WZ InP; GGA-PBE; cell volume per atom 26.3 Å^3/atom [measured: InP (F-43m): volume 25.03 Å³/atom (diffraction)]
Ba₂BiNbO₆ (space group Amm2); MACE-MPA-0 (machine-learned potential); cell volume per atom 17.3 Å^3/atom
AuCu₂ (space group I4/mmm), +1% axial strain in the [110] direction; GGA-PBE; cell volume per atom 14.1 Å^3/atom
Lu₂O₇Si₂ (space group C2/m); GGA-PBE; cell volume per atom 12.9 Å^3/atom [measured: volume 12.51 Å³/atom (293 K, diffraction)]
BaO₃Sn (space group P6₃/mmc); GGA-PBE; cell volume per atom 17.1 Å^3/atom [measured: BaO3Sn (Pm-3m): volume 13.87 Å³/atom (diffraction)]
BiNa₆Sb (space group P6̄m2); revPBE; cell volume per atom 32.0 Å^3/atom
PbNb2O6 (space group R3), -0.5% biaxial strain in the (0001) plane; PET-OMAD-S (machine-learned potential) (remark: doubtful); cell volume per atom 13.5 Å^3/atom [measured: unstrained PbNb2O6 (R3m): volume 13.62 Å³/atom (diffraction)]
CdGePbSe₄ (space group I4̄); GGA-PBEsol; cell volume per atom 30.3 Å^3/atom